Within EAM (force field), the (110) surface of Fe3Al in Fm-3m (4.1 Å film) is found to have a surface energy of 1.46 J/m².
Ca3GeO in Imma was studied in rSCAN, where its theoretical band gap equals 0.34 eV. When Ca3GeO (Imma) is measured, the optical gap is 0.8 eV (from a Tauc plot for a direct gap, at room temperature, by diffuse reflectance, on a pressed powder).